Calculated properties

1. P2S3 (Pnma): DSH calculated smallest direct gap 1.475 eV
2. CaMgGe (F-43m, cubic): DFT-LDA calculated smallest direct gap 1.157 eV
3. CuGaSnTe4 (I-4, tetragonal): evGW@r²SCAN calculated smallest direct gap 1.245 eV
4. 2H-MoTe2 (P63/mmc), at 3 GPa: HSE03 calculated smallest direct gap 1.338 eV [observed: MoTe2 (P63/mmc): smallest direct gap 1.06 eV (roughly, as the A exciton's energy, at an unstated temperature, by spectroscopic ellipsometry, on exfoliated multilayer flakes)]